Simulation summary

crystal; symmetry; system; observed; method; mean atomic volume [Å^3/atom]
K4WGeP4; I222; -; -; r2SCAN+rVV10; 29.1
KSe; Immm; -; -; r2SCAN+rVV10; 35.7
pyrite-type lead dioxide; -; -; PbO2 (P42/mnm): volume 13.88 Å³/atom (diffraction); DFT-r2SCAN; 12.9
HfTiNi; Ima2; -; -; DFT-r2SCAN; 16.2
ScNi; Cmcm; -; ScNi (Pm-3m): volume 15.94 Å³/atom (diffraction); DFT-r2SCAN; 15.8
Tc3Si2; I4/mmm; -; -; DFT-r2SCAN; 13.0
Ca4Y2NiPt; Amm2; -; -; DFT-r2SCAN; 29.7
BaCdS2; Pnma; -; volume 26.38 Å³/atom (diffraction); DFT-r2SCAN; 27.3
LiTa2N3; Immm; -; -; DFT-r2SCAN; 10.0
TlPaO4; P4/nbm; -; -; DFT-PBEsol; 13.2
Cs2Au2BrCl5; I4mm; -; -; r2SCAN+rVV10; 29.9
Li2CdGe; F-43m; -; -; DFT-PBEsol; 16.4
Cs2Mo2O7; P21/c; -; -; DFT-r2SCAN; 19.3
Re5C2; P-3m1; no spin; -; DFT-r2SCAN; 12.1
ScHf2Se6; P-31m; -; -; r2SCAN+rVV10; 24.8
Sc2HfO; P63/mmc; -; -; DFT-r2SCAN; 17.1
lanthanum beryllate; C2/c; -; -; DFT-r2SCAN; 11.4
Pb2ScNbO6; R3m; -; -; r2SCAN+rVV10; 13.6
CsNbMoO6; Cc; -; -; DFT-r2SCAN; 15.9
B20 rhodium germanide; -; -; RhGe (Pnma): volume 15.01 Å³/atom (diffraction); DFT-r2SCAN; 14.8
Bi2GaReO8; Pm; -; -; DFT-r2SCAN; 15.4
cesium hafnium iodide; Fm-3m; -; volume 43.46 Å³/atom (diffraction); r2SCAN+rVV10; 43.1
BaGa2H2; P-3m1; -; volume 17.40 Å³/atom (diffraction); r2SCAN+D3; 17.1
Cs2Sn2O3; Pmmn; -; Cs2Sn2O3 (Pnma): volume 26.63 Å³/atom (diffraction); DFT-r2SCAN; 26.4
MnSn2F6; P1; -; -; DFT-r2SCAN; 15.4
RbDy2CuSe4; Cmcm; -; volume 25.94 Å³/atom (diffraction); DFT-r2SCAN; 26.2
(HF)3(NF3); R-3; -; -; r2SCAN+D3; 11.4
Ti6OsSb; P4/mmm; -; -; DFT-r2SCAN; 16.8
TlTe2; P-3m1; -; -; DFT-PBEsol; 30.6
LiMg2Ni2Sb2; I-42d; -; -; DFT-r2SCAN; 16.6
Zn4PtO5; P42/mmc; -; -; DFT-r2SCAN; 12.0
YTiO3Cl; P4/nmm; -; -; DFT-r2SCAN; 14.0